Ta7Mo [I4/mmm], +0.5% biaxial strain in the (001) plane by PBEsol+DMFT => long-time d-shell moment in the paramagnet (maximum over sites) 0.064 μ_B, largest instantaneous d-electron local moment 1.740 μ_B, quasiparticle mass enhancement factor m*/mb 1.012
Y8InSb3Te4 [R-3m, #166] by GAM (remark: doubtful: it includes the strain energy of another functional's geometry) => E_form -0.6 eV/atom
FeCo3Si2 [Cm], Cm order with 38% unlike pairs by HSE06 => magnetic moment per atom 1.0 μ_B/atom
AlB2-type CrB2, +1.5% biaxial strain in the (0001) plane by PBEsol+SOC => calculated band gap 0.0 eV; vs expt.: unstrained CrB2 (P6/mmm): band gap 0 eV (a metal, no gap)
Zr3Se2 (zirconium selenide) [I4/mmm, #139], at 1.5 GPa by r²SCAN+D3(BJ)-ATM => DOS near EF (about ±0.2 eV) 0.326 states/eV per atom
intermetallic LaInBi2 [P6/mmm, #191], on the lattice of LaGaBi2 by r2SCAN => mean nearest-neighbour distance 3.035 angstrom, average In-site bond length (2 nearest neighbors) 2.661 angstrom
FeCoMn [Pnma], +2% uniaxial strain along [010] by TM => DOS near EF (about ±0.4 eV) 1.292 states/eV per atom
ScPbIO6 [P312, #149] by PBEsol (remark: without LO-TO splitting) => maximum zone-center phonon frequency (no LO-TO splitting) 658 cm-1
W3VS6Se2 [P3m1, #156] by PBEsol (remark: doubtful: it includes the strain energy of another functional's geometry) => E_form -0.9 eV/atom
CoGa2Al6 [P-62m] by r2SCAN => lattice parameter a 6.788 angstrom, c-axis length 3.528 angstrom, volumetric mass density 4.250 g cm⁻³, mean nearest-neighbour distance 2.480 angstrom
Zr4Fe7Ge6 (zirconium iron germanide) [Im-3m, #229], +1.5% biaxial strain in the (001) plane by PBEsol (remark: doubtful) => DOS near EF (about ±0.4 eV) 0.784 states/eV per atom, spin polarization near the Fermi level -32.41 %, largest single-site spin moment (m_max) 1.161 μ_B, energy relative to the unstrained structure 6.165 meV/atom, average in-plane normal stress (+ tensile, − compressive) 4.719 GPa
intermetallic CrIr3 [Pm-3m, #221] by r2SCAN => K0 315 GPa